Formula	Space group	System	Functional	Remark	Result	observed
tolbachite (copper(II) chloride)	-	-	rev-vdW-DF2	-	max. atomic spin moment m<sub>s</sub> 0.478 μ_B	ordered moment 0.5 μB (for Cu, at 2 K, by neutron diffraction, on a powder)
PbSi<sub>3</sub>C<sub>2</sub>Ge<sub>2</sub>	Cmm2, orthorhombic	-	WC	-	density of states within about 0.2 eV of the Fermi energy 0.273 states/eV per atom	-
FePtPdNi	Pmmm, orthorhombic	-2.4% biaxial strain in the (010) plane	EAM (force field)	-	E<sub>strain</sub> 9.128 meV atom⁻¹; direction-averaged in-plane stress σ<sub>ip</sub> (positive for tension) -4.949 GPa	-
PtPdS<sub>4</sub>	-	2D sheet, +1.5% biaxial strain in its plane	PBE0@PBE	-	E<sub>vac</sub> − E<sub>VBM</sub> 7.15 eV	-
monoclinic hafnia	P2<sub>1</sub>/c, monoclinic	at 5 GPa	HSE06@PBE	-	calculated E<sub>g</sub>^dir 6.117 eV	HfO2 (monoclinic, P21/c) at ambient pressure: smallest direct gap 5.61 eV (powder, 300 K, diffuse reflectance)
Ge2SbAuTe5	P3m1	-2% biaxial strain in the (0001) plane	r²SCAN+rVV10	-	calculated VBM–CBM gap 0.00 eV	-
Ba<sub>2</sub>SrTi<sub>3</sub>O<sub>9</sub>	Pmm2, orthorhombic	+2% uniaxial strain along [010], other dimensions held	MACE-MPA-0 (machine-learned potential)	-	lowest zone-center optical phonon frequency (negative if imaginary) -208.7 1/cm	-
Sm<sub>2</sub>Mn<sub>2</sub>Fe<sub>13</sub>Al<sub>2</sub>	C2/m, monoclinic	-	DFT (PBE)	-	formation energy per atom -0.04 eV atom⁻¹	-
LuIn<sub>2</sub>Ge	P4/mmm, tetragonal	-	DFT (PBEsol)	without LO-TO splitting	highest Γ-point phonon frequency 157 1/cm	-
CuRhAl	Pmmm	-	DFT (r2SCAN)	doubtful: it includes the strain energy of another functional's geometry	formation energy per atom -0.33 eV atom⁻¹	-
PbHgTe<sub>2</sub>	R-3m, rhombohedral	at 1 GPa	DFT (r2SCAN)	-	V/N 30.8 Å3/atom	-
ordered Ge<sub>0.25</sub>Si<sub>0.75</sub>O<sub>2</sub>	P3, trigonal	-2.4% biaxial strain in the (0001) plane	rigid-ion Morse (force field)	-	E<sub>strain</sub> 6.557 meV atom⁻¹; direction-averaged in-plane stress σ<sub>ip</sub> (positive for tension) -1.900 GPa	-
ordered W<sub>0.75</sub>Mo<sub>0.25</sub>Se<sub>3</sub>	P4, tetragonal	-	DFT (PBEsol)	-	V/N 28.3 Å3/atom	-
wurtzite boron nitride	-	-1.2% biaxial strain in the (0001) plane	non-SCC DFTB (tight binding)	-	lowest zone-center optical phonon frequency (negative if imaginary) 464.6 1/cm	-
C15 SrPd<sub>2</sub>	-	-	DFT (PBE)	-	lowest zone-center optical phonon frequency (negative if imaginary) 78.80 1/cm	-
ordered As<sub>2</sub>S<sub>0.5</sub>Se<sub>2.5</sub>	-	2D sheet	HSE06@PBE	-	electron affinity χ 4.25 eV	-
PbCr<sub>2</sub>O<sub>4</sub>	Ama2, orthorhombic	-	PBE+U	-	max. atomic spin moment m<sub>s</sub> 2.960 μ_B	-
Pb<sub>3</sub>GeSn<sub>2</sub>	P3m1, trigonal	-	DFT (PBE)	-	V/N 37.7 Å3/atom	-
magnesium fluoride	P4<sub>2</sub>/mnm, tetragonal	on the lattice of MnF2	DFT (PBEsol)	-	polycrystalline shear modulus in the Voigt-Reuss-Hill approximation 34.95 GPa; isotropic Young's modulus in the Voigt–Reuss–Hill (VRH) scheme 81.86 GPa; elastic stiffness constant C<sub>11</sub> 66.33 GPa; elastic stiffness constant C<sub>12</sub> 20.76 GPa; elastic stiffness constant C<sub>13</sub> 24.98 GPa	unstrained MgF2 (rutile, P42/mnm): shear modulus 54.31 GPa (single crystal, 298 K, Hill average from single-crystal constants, ultrasonic pulse); unstrained MgF2 (tetragonal, P42/mnm): Young's modulus 138.5 GPa
Zr<sub>3</sub>Mo<sub>4</sub>CrN<sub>8</sub>	P3m1, trigonal	+1.6% uniaxial strain along [0001], other dimensions held	DFT (PBEsol)	doubtful	density of states within about 0.4 eV of the Fermi energy 0.498 states/eV per atom; E<sub>strain</sub> 5.584 meV atom⁻¹; uniaxial stress (tension positive) 10.84 GPa	-
InGaTe2	P-6m2	-0.8% biaxial strain in the (0001) plane	PBE+D3(BJ)	-	E<sub>strain</sub> 1.112 meV atom⁻¹; direction-averaged in-plane stress σ<sub>ip</sub> (positive for tension) -0.602 GPa	-
cotunnite-type calcium hydride	-	-	DFT (PBEsol)	-	ε<sub>s</sub> 10.8	-
BaZn2PAs	P3m1	-	DFT-LDA	-	formation energy per atom -0.66 eV atom⁻¹	-
BiAs3Se2Te4	Imm2	-	DFT (r2SCAN)	-	density of states within about 0.2 eV of the Fermi energy 0.530 states/eV per atom	-